First-principles data

Measurements on MnGeO3 (Pbca) at ambient pressure find a volume of 12.20 Å³/atom (diffraction). We ran r2SCAN meta-GGA on rhombohedral manganese metagermanate (space group R3c) (at a pressure of 5 GPa) (remark: not the ground state) and found that its mean atomic volume is 9.7 Å³/atom.
When Sb2S2Te (space group I4/mmm) is calculated with PET-MAD-S 1.6 (machine-learned potential), the mean atomic volume is 25.6 Å³/atom.